Computed values

At the HSEsol level, beta-CdP2 shows a calculated least direct gap of 2.25 eV, a density of 4.25 g/cm³ and an energy above competing phases of -49 meV/atom. When it is measured, the band gap is 2.06 eV (single crystal, 300 K). When CdP2 (α, Pna21) is measured, the density is 4.18 g/cm³ (single crystal, X-ray). According to HSE06 with spin-orbit coupling, CdMg2Se4Zn (I-42m, tetragonal) has an excess of the least direct gap over the band gap by HSE06 with spin-orbit coupling of 0.00 eV and a narrowing of HSE06's band gap by spin-orbit coupling of 0.14 eV. At the DFT-r2SCAN level, FeMn4Sn3 (P-31m, trigonal) shows a bulk modulus of 57 GPa. At the DFT-r2SCAN level, BiO8V2Y (I-4m2, tetragonal) shows a volume of 13.8 Å³/atom. According to DFT-r2SCAN, GePd5Sc (P4/mmm, tetragonal) has a density of 9.67 g/cm³, an energy above competing phases of -35 meV/atom, a cohesive energy of 4.81 eV/atom and a states at Fermi level of 0.17 per eV per atom. According to r²SCAN+U (on a learned potential's structures, which DFT didn't relax again where its forces were small, with any size correction from that potential's own relaxations), MnWO4 (P2/c) has a migration barrier for O by vacancies along the easiest path of 0.82 eV. According to DFT-r2SCAN, the (221) facet of Nb3Sb2Te5 (Pm-3m, cubic) has a surface energy of 0.88 J/m2. At the DFT-r2SCAN level, Pu2Ni2Sn (P4/mbm) shows a largest atomic moment of 4.63 μB, a magnetisation of 0.00 T, a size of the spin polarisation at Fermi level of 0.00 % and a lead of parallel spins over the best other order of -29 meV per magnetic atom. According to r²SCAN+rVV10, the (31-1) facet of Al2SeTe2 (Cc, monoclinic) has a surface energy of 0.50 J/m2. At the DFT-r2SCAN level, the (213) facet of AlAuTi2 (I4/mmm, tetragonal) shows a surface energy of 1.95 J/m2. According to r²SCANh, Pb16Ti15WO48 (Fm-3m) has a magnetic moment of 0.00 μB/atom. At the DFT-r2SCAN level, S3Tl2 (C2/c, monoclinic) shows a volume of 26.1 Å³/atom. According to RPBE, MgPd2 (Pnma) has an adsorption energy of O by RPBE of 0.48 eV, an adsorption energy of CO by RPBE of -1.44 eV and an adsorption energy of O less that of CO by RPBE of 1.918 eV. At the r²SCAN+rVV10 level, the (100) facet of cation-ordered orthorhombic N2TiZn shows a surface energy of 1.94 J/m2. According to r²SCANh, Au8NiS16Sc7 (C2/m, monoclinic) has a magnetic moment of 0.03 μB/atom. At the DFT-HSE06 level, MgSeTeZn (P3m1, trigonal) shows a calculated band gap of 2.52 eV.